With DD-r²SCANH, we obtain for Al substituting for Se (site 3 of 4) in δ-gallium(II) selenide in P6₃mc, no. 186 (1-in-24 replacement) (remark: doubtful: the cells may be in different spin or electronic states, so their differences needn't come from the stated change) a calculated widest gap near the Fermi level of 0.856 eV, a calculated gap between filled and empty levels of 0.000 eV, a net spin moment of the cell of 0.000 μB and a largest spin moment on one atom of 0.000 μB. Experiment gives GaSe (P63mc) a band gap of 3.5 eV (film, 1 layer, 77 K, scanning tunnelling spectroscopy). Calculations on K₂MnH₆ in Fm-3m, no. 225 with PET-OMat-S (machine-learned potential) yield a volume of 15.4 Å³ per atom.